Calculated properties

[DFT-r2SCAN] Ag1 Cu1 Ge1 Hg1 Se4 [I-4], (100) in-plane biaxial strain of +1% (remark: without LO-TO splitting): highest phonon wavenumber at q = 0 (without LO–TO splitting) = 258 1/cm
[DFT-PBEsol] Hf2 N4 Nb1 Ti1 [P3m1] (remark: without LO-TO splitting): highest phonon wavenumber at q = 0 (without LO–TO splitting) = 674 1/cm
[DFT-r2SCAN] Ga1 In1 N3 Sc1 [P3m1] (remark: without LO-TO splitting): highest phonon wavenumber at q = 0 (without LO–TO splitting) = 636 1/cm
[DFT-PBEsol] hexagonal La2O3 [P-3m1] (remark: without LO-TO splitting): highest phonon wavenumber at q = 0 (without LO–TO splitting) = 439 1/cm; vs experiment: highest zone-centre phonon = 408 cm⁻¹ (single crystal, Raman spectroscopy)
[rVV10] P2 Zn1 [P-3m1], cell parameters taken from HgP2 (remark: without LO-TO splitting): highest phonon wavenumber at q = 0 (without LO–TO splitting) = 506 1/cm
[DFT-r2SCAN] Al1 As2 B1 [R3m], -3% [1-100] uniaxial strain (remark: without LO-TO splitting): highest phonon wavenumber at q = 0 (without LO–TO splitting) = 641 1/cm
[r2SCAN+D3(BJ)-ATM] Cs2PdSe2 [Immm] (remark: without LO-TO splitting): highest phonon wavenumber at q = 0 (without LO–TO splitting) = 229 1/cm
[DFT-r2SCAN] Br2 Cu1 F2 K2 [C2/m] (remark: without LO-TO splitting): highest phonon wavenumber at q = 0 (without LO–TO splitting) = 533 1/cm
[DFT-PBEsol] Al1 As4 B3 [R3m], external pressure of 10 GPa (remark: without LO-TO splitting): highest phonon wavenumber at q = 0 (without LO–TO splitting) = 723 1/cm
[HSE06+D3] Cl3 Ga1 [P-1], external pressure of 1.5 GPa (remark: without LO-TO splitting): highest phonon wavenumber at q = 0 (without LO–TO splitting) = 453 1/cm
[DFT-r2SCAN] Cu1 Ga1 Sn1 [F-43m] (remark: without LO-TO splitting): highest phonon wavenumber at q = 0 (without LO–TO splitting) = 169 1/cm
[DFT-r2SCAN] CsCoO2 [P4/nmm] (remark: not the ground state; doubtful: two programs disagree under PBEsol; without LO-TO splitting): highest phonon wavenumber at q = 0 (without LO–TO splitting) = 765 1/cm
[DFT-PBEsol] As4 In5 P1 [I-4m2] (remark: without LO-TO splitting): highest phonon wavenumber at q = 0 (without LO–TO splitting) = 300 1/cm
[SevenNet-0 (machine-learned potential)] Au1 Pd4 Sc1 [F-43m] (remark: without LO-TO splitting): highest phonon wavenumber at q = 0 (without LO–TO splitting) = 311 1/cm
[DFT-r2SCAN] As1 Ga3 P1 Sb1 [Cm] (remark: without LO-TO splitting): highest phonon wavenumber at q = 0 (without LO–TO splitting) = 353 1/cm
[DFT-HSE06] K2ZrTaO6 [Fm-3m] (remark: without LO-TO splitting): highest phonon wavenumber at q = 0 (without LO–TO splitting) = 873 1/cm